| crystal | symmetry | system | functional | remark | result | experiment |
|---|---|---|---|---|---|---|
| Zr<sub>4</sub>SeTe<sub>7</sub> | #156 | - | r2SCAN meta-GGA | - | density of electronic states g(E) within roughly 0.4 eV on either side of the Fermi level 0.371 states/eV per atom | - |
| Sn<sub>5</sub>Ge | #22 | -2% biaxial strain in the (001) plane | DFT (PBEsol) | - | computed electronic band gap 0.00 eV | - |
| TaN (tantalum nitride) | #186 | - | PET-OMat-S (machine-learned potential) | - | volume per atom 13.2 Å³ per atom | TaN (P6/mmm): volume 11.28 Å³/atom (diffraction) |
| Na4TeO5 | P-1 | at 8 GPa | HSE06@PBE | - | computed electronic band gap 4.06 eV | - |
| Co<sub>3</sub>SeSi<sub>2</sub>S | #160 | - | r2SCAN meta-GGA | - | magnetic moment 0.14 μ_B/atom | - |
| GaAl<sub>2</sub>Sb<sub>3</sub> | #119 | +1% uniaxial strain along [001], other dimensions held | MACE-MPA-0 (machine-learned potential) | without LO-TO splitting | highest Γ-point phonon frequency 289 cm⁻¹ | - |
| WMo<sub>3</sub>N<sub>4</sub> | #12 | - | PET-OMAD-S (machine-learned potential) | - | formation energy -0.57 eV per atom | - |
| Pt<sub>3</sub>Ag<sub>2</sub>Cu<sub>7</sub> | #115 | - | PET-OMat-S (machine-learned potential) | - | volume per atom 13.8 Å³ per atom | - |
| Sc2ZrAs2S2 | Pmmm | -1.5% biaxial strain in the (010) plane | DFT-LDA | - | density of electronic states g(E) within roughly 0.2 eV on either side of the Fermi level 0.380 states/eV per atom; E(ε) − E(0) 7.951 meV per atom; mean in-plane stress σ<sub>∥</sub> (positive = tensile) -4.464 GPa | - |
| Co2SnWO7 | Cm | - | DFT (PBE) | - | maximum local spin moment 2.542 Bohr magnetons | - |
| SrZrPd4Al4 | P4mm | on the lattice of SrZrPd4Ga4 | r2SCAN+rVV10 | - | computed electronic band gap 0.00 eV | - |
| Ti<sub>2</sub>SiGe | #47 | - | r2SCAN meta-GGA | - | volume per atom 15.3 Å³ per atom | - |